* Bi2InSbS2Te4 (Pm): DFT-LDA (remark: doubtful: it includes the strain energy of another functional's geometry) ΔEf -0.3 eV atom⁻¹
* HfTiGe2 (Amm2), (010) surface, 5.7 Å film: vdW-DF2 (remark: doubtful: it includes the strain energy of another functional's geometry) surface energy γ 1.1 J m⁻²
* hcp Cd, (10-10) slab, 10.2 Å thick: PBE+D3 E_vac − EF 3.9 eV; vs experiment: Cd (P63/mmc): work function 4.1 eV (value at 0 K)
* tungstenite (WS2) (P63/mmc), two-dimensional (2D) nanosheet, number of layers: 2: vdW-DF-cx calculated bandgap 1.4 eV; vs experiment: WS2 (monolayer, P63/mmc): optical gap 2.0 eV (monolayer, film, photoluminescence)